{"compound": "TiAgAl", "space_group": "P63/mmc", "method": "DFT (LDA)", "volume [Å³/atom]": 16}
{"compound": "W2B", "space_group": "I4/mcm", "system": "ε_[001] = -0.75%, uniaxial", "experiment": "unstrained W2B (I4/mcm): volume = 12.26 Å³/atom (diffraction)", "method": "DFT-PBEsol", "volume [Å³/atom]": 12}
{"compound": "V7Ni", "space_group": "I4/mmm", "method": "r²SCAN+rVV10", "volume [Å³/atom]": 13}
{"compound": "Ti5MoCo4", "space_group": "P4/mmm", "method": "EAM (force field)", "volume [Å³/atom]": 15}
{"compound": "NpCl3", "space_group": "P63/m", "system": "ε_[0001] = +1.5%, uniaxial", "experiment": "unstrained NpCl3 (P63/m): volume = 25.36 Å³/atom (diffraction)", "method": "MS0", "volume [Å³/atom]": 25}
{"compound": "AgMgPS2O2", "space_group": "C2", "method": "DFT-HSE06", "volume [Å³/atom]": 19}
{"compound": "ScHfIn", "space_group": "P4/nmm", "method": "DFT-r2SCAN", "volume [Å³/atom]": 24}
{"compound": "dolomite-type MgCdC2O6", "experiment": "volume = 10.30 Å³/atom (diffraction)", "method": "DFT-PBEsol", "volume [Å³/atom]": 10}
{"compound": "gray As", "space_group": "R-3m", "system": "at 2 GPa", "experiment": "As (R-3m) at ambient pressure: volume = 21.52 Å³/atom (299 K, diffraction)", "method": "HSE06+D3(BJ)", "volume [Å³/atom]": 20}
{"compound": "Al7P4Sb3", "space_group": "R3", "method": "DFT-r2SCAN", "volume [Å³/atom]": 24}
{"compound": "Mg4PdCu2", "space_group": "R-3m", "method": "DFT-r2SCAN", "volume [Å³/atom]": 17}
{"compound": "chalcopyrite CuGaTe2", "space_group": "I-42d", "system": "-1.5% uniaxial strain along [100]", "method": "DFT (LDA)", "volume [Å³/atom]": 26}
{"compound": "Na4ZnP2", "space_group": "R-3m", "method": "DFT-PBEsol", "volume [Å³/atom]": 25}
{"compound": "AlS", "space_group": "I4/mmm", "method": "DFT-r2SCAN", "volume [Å³/atom]": 17}
{"compound": "Ba8Te3SeH8", "space_group": "C2/m", "method": "DFT-PBEsol", "volume [Å³/atom]": 25}
{"compound": "MgHg5Se6", "space_group": "R32", "method": "DFT-PBEsol", "volume [Å³/atom]": 28}